revPBE+D3 predicts that NaTl-type lithium aluminide has a volume of 15 A^3/atom.
optB88-vdW gives L12 trinickel silicide a net magnetic moment μ of 0.0 μ_B/atom.
HSE06+D3 predicts that orthorhombic silicon(IV) sulfide (Ibam, orthorhombic) has a formation energy per atom of -0.7 eV per atom. As measured, it has a formation enthalpy of -250 kJ/mol (298 K, thermochemical tables).
PBE+D3 predicts that terbium scandate (Pnma, orthorhombic) has a formation energy per atom of -3.6 eV per atom.
HSE06+D3 gives Er (P63/mmc) a lattice parameter along the a axis of 3.504 Å and a lattice parameter c of 5.605 Å. When it is measured, a = 3.559, c = 5.587 Å (α, hcp).
r²SCAN+U gives Cr2(SO4)3 (R-3) a volume of 12 A^3/atom. Experimentally, it has a volume of 12.30 Å³/atom (diffraction).
MS2 predicts that Y2Mo4O15 (P21/c, monoclinic) has a formation energy per atom of -2.4 eV per atom.
PBEsol predicts that dinickel phosphide (P-62m, hexagonal) has a net magnetic moment μ of 0.0 μ_B/atom.